Computed values

- AgGe2P3 in Cc, no. 9: DFT-PBEsol energy of formation 0.00 eV/atom
- C6H6AlIO2 in P-1, at 2 GPa: DFT (LDA) calculated band gap 2.73 eV
- Ti2Si in I4/mcm, no. 140: DFT-PBEsol density of states within about 0.2 eV of the Fermi level 0.510 states/eV per atom, shear modulus (Hill average) 106.0 GPa, Young's modulus (Hill average) 257.1 GPa, elastic constant C11 249.9 GPa, elastic constant C12 105.8 GPa, elastic constant C13 80.54 GPa
- HgAsP in C2, -1.2% uniaxial strain along [010]: DFT-PBEsol (remark: doubtful) energy relative to the unstrained cell 1.051 meV/atom
- NiAs-type IrSn in P6_3/mmc, no. 194: PET-OMAD-S (machine-learned potential) volume 19.2 Å³/atom; vs experiment: volume 19.05 Å³/atom (diffraction)
- CsRb2TcO4 in I-4, no. 82: DFT (r2SCAN) (remark: doubtful) hole mass (harmonic mean over directions) 5.512 m_e
- V5Se4 in I4/m, no. 87: DFT-PBEsol density of states within about 0.2 eV of the Fermi level 0.696 states/eV per atom
- C18H14O2Se2 in P-1, no. 2, -1.5% equibiaxial strain in (010): r2SCAN+D3(BJ) (remark: doubtful) mean electron mass 1.04 m_e
- Sn7Ge4Pb in P3m1, no. 156: PET-OMat-S (machine-learned potential) (remark: without LO-TO splitting) top optical phonon 209 cm-1
- WNi2Si3 in Pmc21, +1.5% biaxial strain in the (100) plane, other dimensions held: DFT-PBEsol density of states within about 0.4 eV of the Fermi level 0.266 states/eV per atom, energy relative to the unstrained cell 7.146 meV/atom, mean in-plane stress, positive in tension 5.898 GPa
- h-BN, uniaxial [1-100] strain of -3.6%, laterally clamped: GFN1-xTB (tight binding) mean electron mass 0.70 m_e
- TaV7 in I4/mmm, no. 139, +4.5% shear deformation between [001] and [100]: DFT (r2SCAN) mean distance to the nearest neighbour 2.545 Å, shortest distance from V to its first shell of neighbours 2.519 Å, longest distance from V to its first shell of neighbours 3.165 Å
- Cs2NpCl6 in Fm-3m, no. 225: MACE-MPA-0+D3(BJ) (machine-learned potential) (remark: without LO-TO splitting) top optical phonon 284 cm-1
- Sc3Au2Ga in P4/mmm, no. 123: DFT-PBEsol bulk modulus 105 GPa
- RuCo5Cu2 in P-6m2: MACE-MPA-0 (machine-learned potential) volume 11.7 Å³/atom
- B5P2As2Sb in R3m, no. 160: DFT (r2SCAN) density 4.690 g/cm³, mean distance to the nearest neighbour 2.021 Å, lattice constant a 3.383 Å, lattice constant c 41.54 Å, mean distance from the B site to its 4 nearest neighbours 2.075 Å
- MgY2SiSe6 in R-3: SevenNet-l3i5 (machine-learned potential) bulk modulus 51 GPa
- delafossite ScCuO2 in R-3m, no. 166, +1.5% equibiaxial strain in (11-20): DFT (r2SCAN) volume 13.1 Å³/atom; vs experiment: unstrained ScCuO2 (R-3m): volume 12.75 Å³/atom (diffraction)
- Fe7Mn in Pmmm, no. 47: DFT (r2SCAN) volume 12.1 Å³/atom
- C4H6N6O3 in C2/c, no. 15, pressure: 1 GPa: DD-RSH-CAM calculated smallest direct gap 5.335 eV
- V3Mo2 in R-3m, no. 166: BEEF-vdW calculated band gap 0.00 eV
- TiNiAl4 in F222, no. 22: HSEsol+SOC volume 14.6 Å³/atom
- Hf2ScN in P6_3/mmc, no. 194: PET-OMat-S (machine-learned potential) volume 17.8 Å³/atom
- fcc Ar, ε_biax = +1.6% in the (111) plane, all other strains zero: DFT (LDA) (remark: doubtful) hole mass (harmonic mean over directions) 1.972 m_e
- Fe2AlB2 in Cmmm, no. 65, +3.6% shear deformation between [100] and [001]: DFT-PBEsol mean distance to the nearest neighbour 1.983 Å, shortest distance from B to its first shell of neighbours 1.742 Å, longest distance from B to its first shell of neighbours 1.742 Å
- CsInBiH in P3m1, no. 156, +1% equibiaxial strain in (0001): hybrid DFT (HSE06) reflectance at 589 nm 25.68 %, refractive index at 589 nm 2.955, extinction coefficient at 589 nm 0.512, refractive index at 193 nm 1.248, extinction coefficient at 193 nm 1.658
- H4Hg2N2BrCl in Pmm2, no. 25: HSE06+BSE binding energy of the lowest direct exciton 0.471 eV, refractive index at 589 nm with excitons 2.109
- CdZrN2 in I4_1/amd, no. 141: DFT (LDA) mean electron mass 0.22 m_e
- ordered GaP0.5As0.5 in Cm, no. 8, +3% equibiaxial strain in (010): hybrid DFT (HSE06) calculated smallest direct gap 1.394 eV; vs experiment: GaP0.5As0.5 (alloy, F-43m): smallest direct gap 2.04 eV (polycrystal, 1e+17 carriers per cm³, 300 K, electroreflectance)
- Pt7LiCu4 in Pmm2, no. 25, using the Ni7LiCu4 cell parameters: DFT-PBEsol mean distance to the nearest neighbour 2.386 Å, mean distance from the Pt site to its 12 nearest neighbours 2.500 Å
- Sc2O3 in Pbca, no. 61, +2.4% equibiaxial strain in (100): DD-r2SCANH calculated band gap 6.56 eV; vs experiment: unstrained Sc2O3 (Ia-3): optical gap 5.65 eV (polycrystal, Tauc analysis of the UV absorption edge)
- TiRh in P4/mmm, -3% uniaxial strain along [001]: DFT-PBEsol (remark: doubtful) energy relative to the unstrained cell 4.214 meV/atom